Calculated properties

Compound	Space group	Case	Functional	Remark	Atomic volume [A^3/atom]	experiment
Hf1 Mo3 N4	C2/m, no. 12	-3% strain applied along the [001] axis	PBEsol	-	10.1	-
Ag1 Au1 K2 S2	Ama2, no. 40	-	PET-OMat-S (machine-learned potential)	-	25.9	-
Sb1 Te1 Y2	Fd3̄m, no. 227	-	PBEsol	-	28.5	-
Fe3 Mn1 N4	Pmm2, no. 25	-	r2SCAN	-	9.4	-
Ca1 Mg2 Ni1 Se4	Fmmm, no. 69	-	r2SCAN	-	21.0	-
Ag2 Mg1 S1 Sn1 Te3	Cc, no. 9	-	HISS	-	30.8	-
Mo6 Ni1 Ta2	C2/m, no. 12	-	EAM (force field)	-	15.7	-
Cu1 Fe2 Ni3	P4/mmm, no. 123	(110) biaxial strain, ε = +1.5%	EAM (force field)	-	11.4	-
Ag1 C2 N3	Pnma, no. 62	-	PBEsol	-	15.0	volume 14.53 Å³/atom (diffraction)
Co15 Fe1 Ni4	P4/mmm, no. 123	external pressure of 7.5 GPa	PBEsol	-	10.1	-
WNi4Al	F-43m	-	HSE03	doubtful	11.9	-
alpha-CF₄	-	-	HSE06+D3	doubtful: the pseudopotential, basis or grid may have caused an error	13.2	volume 13.28 Å³/atom (diffraction)
Co1 Cr4 Rh1	F4̄3m, no. 216	-	MS-B86bl	-	11.6	-
Ag2 Mg1 Se4 Sn1	I4̄2m, no. 121	(110) biaxial strain, ε = -1.5%	PBEsol	-	26.4	-
BiAs2InSe2Te4	Pm	-	r2SCAN+rVV10	-	29.3	-
Ag2 Au1 Ba3 Mg6 Pt3	Fmm2, no. 42	-	PET-OMAD-S (machine-learned potential)	-	23.7	-
Cl	Cmce, no. 64	-	HSE06+D3	-	31.5	volume 29.05 Å³/atom (diffraction)
Ag1 Ru1	P4/mmm, no. 123	-	WC	-	15.1	-
rock-salt HgTe	Fm-3m	at 1 GPa	MACE-MPA-0 (machine-learned potential)	-	28.8	HgTe (F-43m) at ambient pressure: volume 33.50 Å³/atom (diffraction)
Zr3Ti2Si3	Cmcm	+1% biaxial strain in the (100) plane	r2SCAN	-	18.1	-
Al3 Mn2 Pt1	Pmmm, no. 47	uudd state	PBEsol	-	12.9	-
S3 Ti1	P2₁/m, no. 11	-	r2SCAN+D3(BJ)	-	18.4	volume 18.12 Å³/atom (293 K, diffraction)
In7 Pb5	Pmm2, no. 25	(001) biaxial strain, ε = +2.25%	PBEsol	-	27.9	-
Zn5SeTe4	Cm	+3% uniaxial strain along [001]	CHGNet 0.3.0 (machine-learned potential)	-	28.6	-
C₄H₁₀N₂O₄	P2₁2₁2₁, no. 19	external pressure of 4 GPa	PET-MAD-S 1.6+D3(BJ) (machine-learned potential)	-	6.9	C4H10N2O4 (P212121) at ambient pressure: volume 8.11 Å³/atom (diffraction)
Al1 In6 Sb7	R3, no. 146	-	LDA	-	33.2	-
Ba2 Fe1 Nb1 O6	Fm3̄m, no. 225	-	PET-OMat-S (machine-learned potential)	not the ground state	13.9	-
S1 Te2 Zn3	C222, no. 21	chemically ordered, P2	PET-OMat-S (machine-learned potential)	-	23.6	-
In5N4P	R3m	+2% uniaxial strain along [11-20]	r2SCAN	-	17.5	-
Fe3 Ni2 Pt1	P3m1, no. 156	-	PBEsol	-	11.9	-
NaScAs2O7	C2	+1% biaxial strain in the (001) plane	BLYP	-	14.2	-
Fe3 Zn1	I4/mmm, no. 139	-	MACE-MPA-0 (machine-learned potential)	doubtful: it relaxed to a cell whose proportions differ from the given one's by over 8%	12.2	-